DFT results

With r2SCAN, we obtain for Bi2 O6 U1 in P-3m1, trigonal (ε_biax = +1% in the (0001) plane) a lowest optical phonon at the zone centre (negative if imaginary) of 61.88 cm⁻¹, a mean electronic relative permittivity of 7.023, a long-wavelength refractive index (mean over directions) of 2.650 and a birefringence (extraordinary less ordinary index) of -0.053.
Calculations on Ga1 Sb1 Sc2 in Cmcm, orthorhombic (uniaxially strained by -2.4% along [001]) with r2SCAN yield a volume of 22.6 Å³ per atom.
With r2SCAN+rVV10, we obtain for tritungsten carbide (W3C) in Pnma, orthorhombic a formation energy of 0.16 eV per atom.
Calculations on C4 Ge1 Nb2 Ti1 in P3m1, trigonal with MACE-MPA-0 (machine-learned potential) (remark: without LO-TO splitting) yield a highest zone-center phonon frequency of 551 cm⁻¹.
Calculations on Mg3MnO4 in Cmmm with PET-OMat-S (machine-learned potential) yield a volume of 10.1 Å³ per atom.
With PBEsol, we obtain for In1 Mg2 O6 V1 in R3, rhombohedral a lattice constant a of 5.199 Å, a lattice constant c of 13.63 Å, a density of 4.846 g/cm³ and a mean distance to the nearest neighbour of 1.919 Å.
With LDA, we obtain for Sr2Au2InGa5 in C2 a density of states within about 0.2 eV of the Fermi level of 0.384 states/eV per atom.
Calculations on L12 TiPt3 with OFR2 yield a volume of 14.9 Å³ per atom. In the lab, TiPt3 (Pm-3m) shows a volume of 14.80 Å³/atom (diffraction).
Calculations on Bi1 Nb1 O6 Sn2 in R3, rhombohedral (uniaxially strained by +3% along [11-20]) with r2SCAN+rVV10 yield a volume of 17.6 Å³ per atom.
With LDA+U, we obtain for NpO2F2 in R-3m (+3% uniaxial strain along [11-20]) a net magnetic moment of 0.20 μB per atom.
With PET-OMAD-S (machine-learned potential), we obtain for Ba2 Ca1 N2 in I4/mmm, tetragonal an elastic constant C11 of 62.86 GPa, an elastic constant C12 of 20.19 GPa, an elastic constant C13 of 41.31 GPa, an elastic constant C33 of 85.82 GPa and an elastic constant C44 of -9.88 GPa.
With r2SCAN+D3(BJ), we obtain for ZnAl2Se4 in R3m a volume of 22.6 Å³ per atom. Experiment gives ZnAl2Se4 (I-4) a volume of 23.58 Å³/atom (diffraction).